According to r2SCAN, MgPd8H6 (P-1) has a formation enthalpy of -0.2 eV per atom.

At the r2SCAN level, Hf₅Ir₃ (P6₃/mcm) shows a mass per unit volume of 16.24 g cm⁻³, an energy above the lowest-energy combination of other phases of 18 meV/atom, an E_coh of 7.50 eV per atom and a N(EF) of 0.87 per eV per atom.

At the HSE06, as a correction to r2SCAN+rVV10 level, the (010) Cu₂MgSiSe₂S₂ surface (Pmn2₁) shows a HSE06 ionization potential of the most stable surface of 5.85 eV and an EA (HSE06) of 3.09 eV.

According to PBEsol, Cu2InBSe4 (I-4) has a mass per unit volume of 5.86 g cm⁻³ and an energy above the lowest-energy combination of other phases of 44 meV/atom.

At the r2SCAN level, an interstitial Si atom (Siᵢ) in YTaPt₆ (P4/mmm) shows an interstitial silicon binding energy of -1.62 eV, a lattice volume expansion due to a single silicon interstitial of 25.2 Å³ and a total magnetic moment of the cell with one extra Si atom relative to the pristine cell of 0.00 μ_B.

At the r2SCAN level, LaPtAl₄ (Cmcm) shows a volume of 20 A^3/atom.

According to r2SCAN, face-centered cubic Co has a volume of 11 A^3/atom. Experimentally, it has a volume of 11.13 Å³/atom (291 K, diffraction).

At the the study of a defect (r2SCAN+rVV10, against HSE06's band edges) level, S-site As (As_S) in Ag₂HgGeSe₂S₂ (C2) shows a ΔEf of the defect at midgap under optimal growth conditions for its formation of 0.83 eV.

At the r2SCAN level, TaMnIr₂ (I4/mmm) shows a volume of 15 A^3/atom.

According to r2SCAN, Mg5ZnO6 (C2/m) has a volume of 9 A^3/atom.

According to the study of a defect (r2SCAN+rVV10, against HSE06's band edges), C-site B (B_C) in C₆O₂F₄ (P2₁/c) has a dopant E_form (mid-gap Fermi level) of 2.07 eV.

According to r2SCAN, the (111) surface of HfCrSi (Pnma) has an E_surf of 2.3 J m⁻².